Simulation summary

monoclinic C₁₃H₁₀N₄Te₅ [C2, #5], (010) plane strained biaxially by +1.5%
functional: RS-DDH
calculated lowest direct band-gap energy E_dir: 2.660 eV

cubic RbVBr₆ [F4̄3m, #216], uniaxial [001] strain of +4.5%, laterally clamped
functional: DFT-HSE06
calculated lowest direct band-gap energy E_dir: 1.357 eV

InAlAs2 [P3m1], -3% biaxial strain in the (11-20) plane
functional: DFT-HSE06
calculated lowest direct band-gap energy E_dir: 1.521 eV
total energy per atom referenced to zero strain: 19.29 meV per atom
average of the two in-plane principal stresses (tension taken as positive): -3.994 GPa

orthorhombic C₂HgN₂O₂ [Cmce, #64], external pressure of 3 GPa
functional: CAM-B3LYP
calculated lowest direct band-gap energy E_dir: 7.952 eV
measured: C2HgN2O2 (Cmce) at ambient pressure: optical gap 4.4 eV (optical measurement)

monoclinic PbS₃ [P2₁/m, #11], external pressure of 1.5 GPa
functional: DFT-HSE06
calculated lowest direct band-gap energy E_dir: 0.503 eV
median ħω of optical transitions: 2.380 eV

AlGa3S4Br4 [Cm], on the lattice of AlGa3S4I4
functional: EV93
calculated lowest direct band-gap energy E_dir: 2.797 eV

orthorhombic GeH₃Cl [Cmc2₁, #36]
functional: HSE06+D3
calculated lowest direct band-gap energy E_dir: 6.283 eV
mh* (harmonic average over directions): 1.565 m_0

tetragonal KAg₂PO₄ [I4̄2m, #121]
functional: LAK
calculated lowest direct band-gap energy E_dir: 2.361 eV

C6H9N3S2 [P21], +2.4% biaxial strain in the (001) plane, other dimensions held
functional: HSE06+D3(BJ)
calculated lowest direct band-gap energy E_dir: 2.983 eV
mh* (harmonic average over directions): 3.705 m_0

triclinic C₃H₅NS₂ [P1̄, #2], external pressure of 1.5 GPa
functional: r2SCAN+D3(BJ)
calculated lowest direct band-gap energy E_dir: 2.885 eV

orthorhombic Pb₃SnSe₃Te [Amm2, #38]
functional: DFT-HSE06
calculated lowest direct band-gap energy E_dir: 0.208 eV

trigonal Zn₂Cd₆S₇Se [P3m1, #156]
functional: GLLB-SC
calculated lowest direct band-gap energy E_dir: 1.686 eV